Computed values

La₄VOSe₆ (P6₃mc) by HSE06 => calculated electronic band gap 2.92 eV
Cs₂ReOCl₅ (I4mm) by r2SCAN+rVV10 => calculated electronic band gap 0.90 eV
ErCu(TeO₃)₂Cl (P2₁/c) by HSE06 (remark: 4f levels left out) => calculated electronic band gap 3.86 eV
C₁₉H₂₄N₄O₃ (P1) by HSE06 => calculated electronic band gap 3.96 eV
TlAuVCl₆ (P1) by HSE06 => calculated electronic band gap 1.68 eV
Sr₂CuPtO₆ (I4/m) by r2SCAN+U => calculated electronic band gap 0.00 eV
α-lithium iodate by HSE06 => calculated electronic band gap 5.25 eV [expt.: band gap = 4.43 eV (experimental indirect gap at room temperature)]
Bi₆SnO₁₂ (R3̄) by r²SCAN => calculated electronic band gap 0.00 eV
BiCu2O4 (Fddd) by r2SCAN+U => calculated electronic band gap 0.00 eV
Sr₂NF (strontium nitride fluoride) (I4₁/amd) by HSE06 => calculated electronic band gap 2.00 eV
LaMgReO₆ (P312) by HSE06 => calculated electronic band gap 3.40 eV
V2CuAl (P4/mmm) by r²SCAN => calculated electronic band gap 0.00 eV
BaYb2O4 (Pnma) by HSE06 => calculated electronic band gap 4.54 eV
monoclinic ytterbium niobate by HSE06 => calculated electronic band gap 4.53 eV [expt.: optical gap = 4.9 eV (from a fit with excitons, not a Tauc plot, at room temperature, by diffuse reflectance, on a powder)]
RbAgTmCl₅ (C2/c) by HSE06 (remark: 4f levels left out) => calculated electronic band gap 4.93 eV
TiPdPtZn (I-4m2) by r²SCAN => calculated electronic band gap 0.00 eV
Ca3Ce2HfP6 (C2/m) by HSE06 => calculated electronic band gap 0.75 eV
BaBiO₃ (barium bismuthate) (R3̄) by HSE06 => calculated electronic band gap 0.00 eV
KAg₃Se₂ (C2/m) by HSE06 => calculated electronic band gap 0.75 eV [expt.: optical gap = 1.0 eV (roughly, an indirect gap, at an unstated temperature, by UV–vis spectroscopy)]
Th₂(BO₄)(PO₄) (P2₁/c) by HSE06 => calculated electronic band gap 6.66 eV
K₄Sc₃US₈ (R3̄m) by r²SCAN => calculated electronic band gap 0.00 eV
Rb₂CaUS₄ (P2/m) by HSE06 => calculated electronic band gap 2.54 eV
CsRb₂CoCl₅ (I4/mcm) by HSE06 => calculated electronic band gap 4.66 eV
C₁₆H₃₂O₄ (P1̄) by r2SCAN+rVV10 => calculated electronic band gap 5.29 eV